| Formula | Symmetry | Functional | Result | measured |
|---|---|---|---|---|
| tetragonal ZnGeN2 | P-4m2 | HSE06 hybrid DFT | atomic volume 11.3 Å^3/atom | ZnGeN2 (Pna21): volume 11.40 Å³/atom (diffraction) |
| RbLuF4 | Cmcm | r2SCAN meta-GGA | atomic volume 19.6 Å^3/atom | - |
| trigonal Pr6O8Se | P-31m | a symmetry test for piezoelectricity | absolute c-axis piezoelectric strain coefficient d33 0.0 pC/N; maximum electromechanical coupling coefficient k_t² 0.0 %; maximum longitudinal piezoelectric strain coefficient 0.0 pC/N; e33,max 0.00 C m⁻²; maximum effective transverse piezoelectric coefficient e31,f 0.00 C m⁻²; g33,max 0 mV m/N | - |
| tetragonal LaOCl | P4/nmm | r2SCAN+rVV10 | crystal density 5.45 g cm⁻³; E_coh 6.38 eV atom⁻¹ | density 5.41 g/cm³ (PbFCl type, X-ray density from lattice constants, X-ray diffraction) |
| orthorhombic TiSnSb | Fddd | r2SCAN meta-GGA | solar absorptivity of a planar surface 43 %; plasmonic figure of merit −ε′/ε″ at 633 nm 0.00; 633 nm reflectivity 53 %; daylight transmittance at a film thickness of 10 nm 19 %; 633 nm reflectivity contrast between light polarizations 9 points; ⟨ε2^inter⟩ (λ = 800–2500 nm) 38.0 | - |
| monoclinic Cs2BeH4 | C2/m | DD-r2SCANH with spin-orbit coupling | Eg^dir − Eg (DD-r2SCANH) 0.02 eV | - |
| rhombohedral PbBi2CdO6 | R3 | vdW-DF3-opt2 | atomic volume 15.3 Å^3/atom | - |
| rhombohedral NaMg3Tl3Pb | R-3m | r2SCAN meta-GGA | formation enthalpy -0.09 eV atom⁻¹ | - |
| rhombohedral KAcS2 | R-3m | the Bethe-Salpeter equation (on r2SCAN's bands) | BSE-calculated electron–hole binding energy of the lowest-lying spin-singlet exciton 0.502 eV; splitting between the lowest singlet and the lowest bright exciton 70 meV; energy difference ΔE between the first non-dark singlet state and the lowest singlet state 2 meV; total oscillator strength f_tot of the first bright exciton 3.80 per nm³; first bright exciton's oscillator strength in its most strongly absorbed polarisation 5.7 per nm³; E(S1) − E(T1) 135.2 meV | - |
| orthorhombic ZrSi2 | Cmcm | r2SCAN meta-GGA | formation enthalpy -0.66 eV atom⁻¹ | formation enthalpy -158.99 kJ/mol |
| monoclinic AuBrCl2 | C2/m | rev-vdW-DF2 | atomic volume 28.7 Å^3/atom | - |
| tetragonal BaZnSiO4 | I-4 | r2SCAN, for one domain at 0 K | absolute c-axis piezoelectric strain coefficient d33 0.0 pC/N | - |
| rhombohedral HoCuAl2 | R-3m | r2SCAN meta-GGA | ρ(300 K) for 8 nm × 8 nm wire from r2SCAN 46.2 micro-ohm cm | - |
| orthorhombic ordered GeSb0.5P1.5 | Pnma | r2SCANh | computed bandgap 1.88 eV | - |
| monoclinic Cs2Si2Te5 | C2/c | HSE06 hybrid DFT | computed bandgap 2.30 eV | - |
| rhombohedral Bi2SiTe4 | R-3m | r2SCAN+rVV10 | formation enthalpy -0.10 eV atom⁻¹ | - |